[r2SCAN+D4] SbI₃Cl₆ (C2): volume = 35.6 Å³ per atom
[PBE] LaIrC₂ (P4₁): volume = 15.3 Å³ per atom
[HSEsol] Cs₂SnI₂Cl₂ (Pbam): volume = 42.1 Å³ per atom
[r²SCAN] LiSc₂NbC₂ (R3̄m): volume = 16.0 Å³ per atom
[r2SCAN+D4] C₂N₄Se₂ (C2/m): volume = 16.2 Å³ per atom
[PBEsol] alpha-molybdenum disilicide (I4/mmm): volume = 13.3 Å³ per atom; vs measured: volume 13.42 Å³/atom (diffraction)
[r²SCAN] manganese pyroantimonate (Fd3̄m): volume = 11.9 Å³ per atom; vs measured: Mn2Sb2O7 (P3121): volume 11.80 Å³/atom (diffraction)
[PBE] LiCoAl₂ (P4₂/mnm): volume = 15.2 Å³ per atom
[PBE] V₃SiB₅ (Cmcm): volume = 8.6 Å³ per atom
[r²SCAN] MgZn2-type ZrRe₂: volume = 17.4 Å³ per atom
[r²SCAN] Ca₃Mg₃Sb₄ (R3m): volume = 29.5 Å³ per atom
[HSE06] Li₅CuN₂ (Pmmm): volume = 10.6 Å³ per atom
[r²SCAN] Ti₂Fe₃Si (R3̄m): volume = 12.9 Å³ per atom
[r²SCAN] NaYMn₂O₆ (Pmc2₁): volume = 10.1 Å³ per atom
[r2SCAN+rVV10] K₂SnSeS (Pnma): volume = 32.2 Å³ per atom
[r²SCAN] L21 Ti₂CoGa: volume = 14.5 Å³ per atom
[PBE] SrCdSn (P6̄2m): volume = 29.9 Å³ per atom
[r²SCAN] TaFeCoGe (F-43m): volume = 12.9 Å³ per atom
[r²SCAN] CuNiO2 (C2/c): volume = 9.4 Å³ per atom
[vdW-DF3-opt2] strontium thiogallate (I4̄): volume = 23.8 Å³ per atom
[r²SCAN] Ti2AgSi (P4/mmm): volume = 15.4 Å³ per atom
[r2SCAN+rVV10] PdRhTe₂ (P3̄m1): volume = 20.7 Å³ per atom
[r2SCAN+rVV10] Pb₅I₂F₈ (R3m): volume = 19.9 Å³ per atom
[r²SCAN] CsMnCrI₆ (Cmcm): volume = 44.8 Å³ per atom
[r2SCAN+U] nickel niobate (P3̄1m): volume = 11.3 Å³ per atom; vs measured: NiNb2O6 (Pbcn): volume 11.16 Å³/atom (diffraction)
[r²SCAN] Hf₂N₂Te (P3̄m1): volume = 16.4 Å³ per atom
[PBE] Y₃Zr₂Si₃ (P6₃/mcm): volume = 22.1 Å³ per atom
[r2SCAN+rVV10] Sr₂SiS₄ (P2₁/m): volume = 24.1 Å³ per atom
[HSE06] LaTaON2 (Ima2): volume = 13.2 Å³ per atom
[PBE] La2Mn2I (P63/mmc): volume = 26.9 Å³ per atom
[r²SCAN] SrRhPd₄As₃ (Cmcm): volume = 18.2 Å³ per atom
[r2SCAN+rVV10] CuScHfS₄ (P3m1): volume = 19.8 Å³ per atom